GdOH (#166); GAM; Debye temperature (elastic): 375.9 K
CrMn2Pd (#225), keeping the CrMn2Ni lattice; MS-B86bl (remark: doubtful); DOS within ~0.2 eV of E_F: 0.753 states/eV per atom; Fermi-surface average of v_F: 3.740 10⁵ m/s; spin polarisation near the Fermi level: -8.11 %; maximum local spin moment: 3.652 μB
Pb3Sb2O8 (#12), under biaxial strain of -3% in the (001) plane; DFT-LDA; reciprocal of the direction-averaged inverse hole effective mass: 1.373 m₀
RbKCdO2 (I4mm), -3% biaxial strain in the (001) plane; HSE; average volume per atom: 22.6 Å³ per atom
BaSrScTiO6 (F-43m); r²SCAN; average volume per atom: 13.2 Å³ per atom
CoNiCu2 (#187); GGA-PBEsol; unit cell dimension a: 2.463 Å; lattice parameter c: 16.52 Å; crystal density: 9.368 g/cm3; average distance from each atom to its closest neighbor: 2.463 Å
V3GaC (#221), keeping the Ti3GaC lattice; MS-B86bl; DOS within ~0.2 eV of E_F: 0.767 states/eV per atom; spin polarisation near the Fermi level: 36.98 %; maximum local spin moment: 1.372 μB
WPd8 (#139), sheared by +1.2% between the [100] and [001] axes; MACE-MPA-0 (machine-learned potential); strain energy E_s: 0.652 meV atom⁻¹; shearing stress (τ): 1.134 GPa
NiPtF6 (#148); PBEsol+U; average volume per atom: 11.9 Å³ per atom [lab value: volume 12.00 Å³/atom (diffraction)]
Mg2GdAg (#139); vdW-DF2; calculated energy band gap: 0.00 eV
EuMnAlIn2 (P4/mmm); GGA-PBEsol; Debye temperature (elastic): 241.3 K
CdZn3O4 (#166); r²SCAN; average volume per atom: 10.6 Å³ per atom
BaCa3Mg4P4H4 (I4mm); PET-OMAD-S (machine-learned potential); bulk modulus B: 43 GPa
MgHfSi2O7 (#5); GGA-PBEsol; calculated energy band gap: 4.88 eV
triuranium octoxide (#65), under biaxial strain of +0.75% in the (010) plane; MS1 (remark: doubtful); calculated energy band gap: 0.00 eV [lab value: U3O8 (Amm2): band gap 1.89 eV (film, UV-vis spectroscopy)]
Fe3SnTe2 (#194); rVV10+SOC; net spin moment: 1.09 μ_B/atom
CdHgSeTe (#25), under biaxial strain of +1% in the (010) plane; Stillinger-Weber (force field); average volume per atom: 31.1 Å³ per atom
ScZr2Ag3Al3 (Amm2); PBEsol+SOC; enthalpy of formation: -0.33 eV per atom
BaCa3Ge4O12 (Pm), -3.6% biaxial strain in the (100) plane; DFT-LDA; calculated energy band gap: 1.54 eV
Ti6NbAl5 (#65); PET-OMAD-S (machine-learned potential); average volume per atom: 16.0 Å³ per atom
urea phase I (CH4N2O); r²SCAN; reciprocal of the direction-averaged inverse hole effective mass: 4.991 m₀
barium zincate (#152), -1% [0001] uniaxial strain; GGA-PBEsol; average volume per atom: 16.4 Å³ per atom [lab value: unstrained BaZnO2 (P3121): volume 17.00 Å³/atom (diffraction)]
Nb5Ga2C3 (#166); GGA-PBEsol; crystal density: 7.870 g/cm3; average distance from each atom to its closest neighbor: 2.300 Å; unit cell dimension a: 3.105 Å; lattice parameter c: 48.53 Å; mean distance between the Nb site and its first-shell neighbors: 2.185 Å
MoCl6 (#162), under 2 GPa pressure; HSE06+D3; calculated direct gap E_g,dir: 1.759 eV